DFT results

- KVF6 (space group R-3m, #166): HSE06 theoretical least direct gap 4.92 eV
- Nd2NiPbSb (space group Pmm2, #25): PBE density 8.11 g/cm³, energy above competing phases 39 meV/atom, states at Fermi level 0.67 per eV per atom
- PbInF7 (space group P21/c, #14): HSE06 theoretical least direct gap 4.08 eV
- beta-SrBr2: r²SCAN+rVV10 density 4.14 g/cm³, energy above competing phases 19 meV/atom, cohesive energy 4.04 eV/atom [measured: SrBr2 (P4/n): density = 4.21 g/cm³, cohesive energy = 263.6 kcal/mol]
- AgBiW2O8 (space group I-4, #82): r2SCAN theoretical least direct gap 2.85 eV
- Na paired with O in Al5Ga15In16N36 of 10 nm thickness: VASP (PBE+U) level above the valence edge 0.9458 eV, barrier to electron capture 0.222 eV, log10 of the SRH lifetime -7.09 s, internal quantum efficiency at 1000 A/cm² 48.6 %
- Au2InGa2Sn(01-15) surface (space group R3m, #160): r²SCAN+rVV10 surface energy 0.77 J/m²
- Tl2Cu2SiS4 (space group Ibam): HSE06 theoretical least direct gap 2.17 eV
- NbN/HfO2/SiO2 heterostructure (t_HfO2 = 1.4 nm, t_SiO2 = 0.8 nm) containing 3 O-plane N, 4 contact-plane Hf and 4 second-plane C: PBEsol work of separation 8.25 J/m²
- RbPmF4 (space group P4/mmm, #123): HSE06 (remark: 4f levels left out) theoretical least direct gap 8.84 eV
- crystal of GaAs with zinc doping of 10^18 per cm³, thermally annealed at 350 °C following 1000 °C growth at anion share 0 under hydrogen at 10^−3.5 bar: our DFT code (r²SCAN) (remark: in holes, at the solubility limit) log10 of the doping limit per cm³ 20.14
- Ba2OI2 (space group Ibam, #72): r²SCAN+rVV10 theoretical band gap 3.20 eV
- Pa3Sb4 (space group I-43d, #220): PBE largest atomic moment 0.63 μB, magnetisation 0.14 T, size of the spin polarisation at Fermi level 56 %, lead of parallel spins over the best other order 5 meV per magnetic atom
- GaAs, doped with 10^19.2 cm⁻³ Be, grown at 1000 °C with anion share 0 and 10^−1.5 bar of hydrogen, annealed at 375 °C: VASP (PBEsol with hybrid band edges) log10 of the holes per cm³ 19.20, log10 of the compensating charge per cm³ 15.94, log10 of the solubility per cm³ 19.70, supersaturation -0.257 eV
- MgZr2N3 (space group Immm, #71): r2SCAN net magnetic moment 0.00 μB per atom
- CsBa2Br5 (space group P21/c): r²SCAN+U, at the ground state's structure estimated depth of Eu²⁺'s 5d level below the conduction band 0.91 eV
- Ac2MgThO6 (space group P4/mmm): r2SCAN formation energy -3.53 eV per atom
- Ni9Bi3As8(0001) surface (space group R-3m, #166): RPBE adsorption energy of H by RPBE 0.58 eV
- lithium-doped Cu2O with a dopant concentration of 10^19.3 cm⁻³, grown at 700 °C and anion share 1: HSE06 defect energies with PBEsol corrections acceptor level 0.145 eV, log10 of the solubility per cm³ 21.40
- DyPtP (space group P-6m2), (10-11) surface: RPBE barrier to splitting adsorbed N2 in RPBE 2.46 eV, barrier to splitting gaseous N2 in RPBE 2.30 eV, transition-state energy for splitting N2 in RPBE 2.30 eV, adsorption energy of whole N2 in RPBE -0.16 eV
- 2:1 mixed CH3/SiH3 monolayer on +3% strained Si(111): our DFT code (LDA) grafting energy 0.121 eV per site, ionisation potential 4.26 eV
- cubic GaN crystal grown at 1400 °C (anion share 1) with doping levels of 10^18.74/cm³ for magnesium and 10^18.68/cm³ for oxygen: VASP (PBEsol with hybrid band edges) acceptor level 0.127 eV
- Ti2AgN (space group P63/mmc): r2SCAN formation energy -1.02 eV per atom
- Th3P4 (space group I-43d, #220): HSE06 with spin-orbit coupling theoretical band gap 0.55 eV [measured: band gap = 0.44 eV (experimental value quoted from Schoenes et al.)]